formula	symmetry	system	method	remark	total magnetic moment per atom [μB per atom]	experiment
MnZn3O4	P-43m	-	DFT-PBEsol	-	0.62	-
Ru₂CoCu	R3̄m, rhombohedral	-	DFT-HSE06	doubtful	1.12	-
IrCrO₄	Cmmm, orthorhombic	-	DFT-HSE06	doubtful	0.17	-
NbCo₂Zn	Fm3̄m, cubic	-	N12	-	0.23	-
Fe2PtPd	P4/mmm	-	TPSS	-	1.69	-
BaFeSO₆	P312, trigonal	-	DFT-PBEsol	-	0.22	-
Gd₂La₂ON₃	Pm, monoclinic	-	DFT-HSE06	-	1.77	-
TiVMo₂O₆	R3, rhombohedral	under biaxial strain of +3.6% in the (0001) plane, other dimensions fixed	r²SCAN+D3(BJ)-ATM	doubtful: the cells may be in different spin or electronic states, so their differences needn't come from the stated change	0.54	-
GdHBr2	P63/mmc	on the lattice of ErHBr2	PBEsol+U+SOC	-	1.74	-
CoNi2Ga	P4/mmm	-3% uniaxial strain along [001]	HSEsol	-	0.55	-
Fe2Pd4CuPt	Cmmm	at 4 GPa	v2-sregTM	-	0.97	-
CoPt3Ni4	P4/mmm	-	PBEsol+SOC	-	0.62	-
B19 TiAu	Pmma, orthorhombic	+1% (001) biaxial strain	rVV10	-	0.45	-
chi-WCo₃	-	-1.5% (101̄0) biaxial strain	r²SCAN+rVV10	-	0.34	-
CoAg₅	Cmmm, orthorhombic	-	vdW-DF-cx	not the ground state	0.27	-
VMnF₆	R3̄, rhombohedral	-	r²SCAN+rVV10	not the ground state	0.49	-
CuAgMnSiTe4	I-4	on the lattice of CuAgHgSiTe4	DFT-HSE06	-	0.62	-
Mg₃Sc₄Rh	P4/mmm, tetragonal	-	SOGGA11	doubtful	0.00	-
CsReCl₆	R3̄, rhombohedral	-	MS-B86bl	-	0.25	-
MgSc₂Rh	P4mm, tetragonal	at 6 GPa	DFT-PBEsol	-	0.24	-
NdTeF	Cmme	-	DFT-PBEsol	-	0.00	-
PtNi7	Fm-3m	-	DFT-r2SCAN	-	0.67	-
tetragonal Fe₂B	-	-	DFT-PBEsol	-	1.09	net moment 1.27 μB/atom (at a low temperature, by magnetometry, on a single crystal)
Sc₃Rh₃Fe₂CoCd₃	Imm2, orthorhombic	-	DFT-r2SCAN	doubtful: it relaxed to a cell whose proportions differ from the given one's by over 8%	0.45	-
HfZr2VN4	I4/mmm	on the lattice of HfZr2NbN4	DFT-PBEsol	-	0.20	-
RhCo₇	Fm3̄m, cubic	in the unit cell of RhCu₇	DFT-PBEsol	-	1.60	-
Rb2VCl3F	Immm	+0.8% uniaxial strain along [001]	r²SCAN+D3(BJ)	not the ground state	0.43	-
CrPt₅	P6̄2m, hexagonal	-	DFT-HSE06	not the ground state	0.45	-
GdTmIn	P6₃/mmc, hexagonal	-	DFT (LDA)	-	2.70	-
Co₄CuAgAl₂	Cmmm, orthorhombic	-	mBEEF	-	0.75	-
LaMnAs	P4/nmm, tetragonal	-	r²SCAN+D3(BJ)	-	1.04	-
D03 Mn₃Si	-	-3.6% axial strain in the [001] direction	DFT-HSE06	-	0.75	-